First-principles data

Formula & Symmetry & System & measured & Functional & Remark & Result \\
\hline
YAlO3 & R32 & -2% uniaxial strain along [0001] & - & SCAN & doubtful & harmonic mean of the directional hole effective masses 1.727 m_e \\
vacancy-ordered double perovskite Cs2TiCl6 & - & pressurized to 4 GPa & Cs2TiCl6 (Fm-3m) at ambient pressure: volume 29.64 Å³/atom (diffraction) & PBE & - & mean atomic volume 26.2 Å3/atom \\
MgBrI & No. 156 & ε_[11-20] = -0.8%, uniaxial & - & HSE06@PBE & - & calculated band-gap energy 4.15 eV \\
Zn4SeO7 & F-43m & - & - & PET-MAD-S 1.6 (machine-learned potential) & - & Hill-averaged shear modulus G_H 30.99 GPa; E_Hill 86.41 GPa; C11 152.8 GPa; C12 128.2 GPa; C44 56.44 GPa; VRH Poisson's ratio 0.394 \\